crystal  space group  system  experiment  theory  remark  result
tetragonal CoMnS<sub>2</sub>  P-4m2, no. 115  two-dimensional (2D) nanosheet, 1L  -  PBEsol+DMFT  -  largest local d moment surviving at long times in the paramagnet 0.790 μB; max. instantaneous d moment 2.168 μB; QP mass enhancement 1.758
hexagonal Zn<sub>3</sub>Sr<sub>4</sub>F<sub>14</sub>  P-62m, no. 189  -  -  HSE06+BSE  -  lowest direct exciton binding energy 1.706 eV; real part of the complex refractive index at 589 nm with excitonic effects 1.563
TaCoNiAl  F-43m  -  -  r²SCAN  -  cell volume per atom 12.9 Å³ per atom
RhCo3  P4/mmm  (110) surface, 5.4 Å film  -  r²SCAN  -  WF 4.58 eV
orthorhombic InNi<sub>5</sub>  Cmmm, no. 65  (1 0 0)-oriented surface, d<sub>slab</sub> = 7.3 Å  -  r²SCAN  doubtful  specific surface energy 1.99 J/m2
VNbO4  C2/m  -  -  GGA-PBEsol  -  mean density of states in a window of roughly ±0.4 eV centred on E<sub>F</sub> 0.480 states/eV per atom; spin polarization P close to the Fermi level 90.39 %; Voigt–Reuss–Hill shear modulus 58.76 GPa; Hill Young's modulus E<sub>H</sub> 158.9 GPa; max. atomic spin moment m<sub>s</sub> 1.369 μB; ν (Hill average) 0.353
MgCd3O4  Pmmm  -  -  GGA-PBEsol  -  Debye temperature Θ<sub>D</sub> from the average sound velocity 411.1 K
tetragonal Zn<sub>2</sub>Ni<sub>6</sub>N  P4/mmm, no. 123  indium-on-zinc substitution (In<sub>Zn</sub>), substitution level 1/8  -  PET-OMAD-S (machine-learned potential)  -  energy of substitution 0.31 eV
monoclinic NbGdO<sub>4</sub>  C2/c, no. 15  -  optical gap = 4.93 eV (from a fit that allows for excitons, at an unstated temperature, by diffuse reflectance, on a powder)  HSE  -  calculated widest gap in the density of states around E<sub>F</sub> 5.140 eV; calculated occupied-unoccupied gap 5.140 eV; max. atomic spin moment m<sub>s</sub> 6.940 μB
PdSeO3  P21/m  -  a = 3.888, b = 6.417, c = 6.105 Å (single crystal, 193 K, single-crystal X-ray diffraction, on the paper's own axes)  r2SCAN+rVV10  -  cell parameter a 3.864 angstrom; unit-cell edge length b 6.418 angstrom; lattice parameter c 6.050 angstrom; mass per unit volume 5.192 g/cm³; mean nearest-neighbour distance 1.787 angstrom; conventional unit-cell parameter β 95.69 °
orthorhombic SnCs<sub>2</sub>BrI<sub>3</sub>  Immm, no. 71  (1 0 0)-oriented surface, d<sub>slab</sub> = 8.6 Å  -  HSE  -  calculated lowest direct band-gap energy E<sub>dir</sub> 1.883 eV
CaPd12Sn3  P4/mmm  -  -  MS-PBEl  -  mean density of states in a window of roughly ±0.4 eV centred on E<sub>F</sub> 0.568 states/eV per atom
rhombohedral PtZnSr<sub>3</sub>O<sub>6</sub>  R-3c, no. 167  copper-on-zinc substitution (Cu<sub>Zn</sub>), substitution level 1/4  -  HISS  -  calculated occupied-unoccupied gap 4.163 eV; total magnetization of the cell 1 μB; max. atomic spin moment m<sub>s</sub> 0.749 μB
orthorhombic SnZnCa  Pnma, no. 62  (0 0 1)-oriented surface, d<sub>slab</sub> = 11.9 Å  -  r2SCAN+SOC  -  calculated band gap E<sub>g</sub> 0.00 eV
trigonal Al<sub>3</sub>InAs<sub>4</sub>  P3m1, no. 156  neutral aluminum vacancy (V<sub>Al</sub>) (site 3 of 3), 32-atom host supercell  -  LDA  doubtful: the moment doesn't fit the electron count, so bands are partly filled on this k-mesh  calculated widest gap in the density of states around E<sub>F</sub> 0.669 eV; calculated occupied-unoccupied gap 0.000 eV
tetragonal SnCs<sub>2</sub>Cl<sub>3</sub>Br  I4mm, no. 107  (1 0 0)-oriented surface, d<sub>slab</sub> = 5.5 Å  -  r²SCAN  -  specific surface energy 0.09 J/m2
monoclinic Sc<sub>6</sub>As<sub>3</sub>SeS<sub>2</sub>  C2/m, no. 12  neutral scandium antisite on the arsenic site (Sc<sub>As</sub>) (site 2 of 2), 36-atom host supercell  -  r²SCAN  -  average displacement of first-nearest-neighbor atoms away from the defect site 0.176 angstrom; maximum change in position of a host atom 0.512 angstrom
orthorhombic Sn<sub>4</sub>In<sub>2</sub>NiSc<sub>2</sub>  Cmmm, no. 65  (1 0 0)-oriented surface, d<sub>slab</sub> = 8.5 Å  -  LDA  doubtful: it includes the strain energy of another functional's geometry  specific surface energy 1.18 J/m2
Ga4N2AsSb  P-4m2  Te substituting for Sb, 1 in 4  -  r2SCAN+SOC  doubtful  mean density of states in a window of roughly ±0.4 eV centred on E<sub>F</sub> 0.158 states/eV per atom
orthorhombic AlIn<sub>5</sub>As<sub>3</sub>Sb<sub>3</sub>  Amm2, no. 38  -  -  mBEEF  -  mean density of states in a window of roughly ±0.4 eV centred on E<sub>F</sub> 0.359 states/eV per atom
tetragonal NiNbGe  I4/mmm, no. 139  (0 0 1)-oriented surface, d<sub>slab</sub> = 19.3 Å  -  HSEsol  -  mean density of states in a window of roughly ±0.2 eV centred on E<sub>F</sub> 0.386 states/eV per atom
tetragonal AuFr<sub>5</sub>Br<sub>4</sub>  I4/mmm, no. 139  (1 0 0)-oriented surface, d<sub>slab</sub> = 5.2 Å  -  GGA-PBEsol  -  calculated lowest direct band-gap energy E<sub>dir</sub> 3.420 eV
Ga3Al5P2As6  R3m  -  -  WC  -  calculated widest gap in the density of states around E<sub>F</sub> 1.103 eV; calculated occupied-unoccupied gap 1.103 eV
orthorhombic Sn<sub>3</sub>AlZn<sub>4</sub>Ca<sub>2</sub>  C222, no. 21  -  -  r²SCAN  -  mass per unit volume 5.481 g/cm³; mean nearest-neighbour distance 2.706 angstrom; cell parameter a 6.182 angstrom; unit-cell edge length b 11.51 angstrom; lattice parameter c 6.175 angstrom; average distance d<sub>avg</sub> from Al to the 8 nearest atoms 2.876 angstrom
tetragonal AuPd<sub>4</sub>La<sub>2</sub>Sb<sub>3</sub>  P-4m2, no. 115  -  -  GGA-PBEsol  -  mean density of states in a window of roughly ±0.4 eV centred on E<sub>F</sub> 0.471 states/eV per atom
monoclinic Mo<sub>8</sub>W<sub>2</sub>Nb  C2/m, no. 12  neutral niobium antisite on the tungsten site (Nb<sub>W</sub>), vs. pure elements, 33 atoms/cell  -  GGA-PBEsol  -  defect formation energy -0.34 eV
orthorhombic Mo<sub>2</sub>WNb<sub>3</sub>  Cmmm, no. 65  (1 0 0)-oriented surface, d<sub>slab</sub> = 9.0 Å  -  r2SCAN+SOC  doubtful: it includes the strain energy of another functional's geometry  specific surface energy 2.75 J/m2
Zr2NbIn  P4/mmm  (110) surface, 12.4 Å film  -  rMS-RPBEl  -  WF 4.07 eV
hexagonal Sc<sub>4</sub>GeN<sub>3</sub>  P6<sub>3</sub>/mmc, no. 194  -  -  r2SCAN+SOC  -  mean density of states in a window of roughly ±0.4 eV centred on E<sub>F</sub> 0.181 states/eV per atom
trigonal Al<sub>3</sub>CuY<sub>3</sub>Si<sub>2</sub>  P31m, no. 157  cadmium-on-aluminum substitution (Cd<sub>Al</sub>), substitution level 1/9  -  r²SCAN  -  mean density of states in a window of roughly ±0.4 eV centred on E<sub>F</sub> 0.396 states/eV per atom
trigonal Al<sub>2</sub>AgAu<sub>2</sub>Ca  P-3m1, no. 164  (11-20)-oriented surface, d<sub>slab</sub> = 8.9 Å  -  r²SCAN  -  WF 4.17 eV
LaRu2AlO6  Pmn21  -  -  MACE-MPA-0 (machine-learned potential)  -  lowest q = 0 optical phonon frequency ν<sub>opt</sub> (minus sign if imaginary) 81.63 cm-1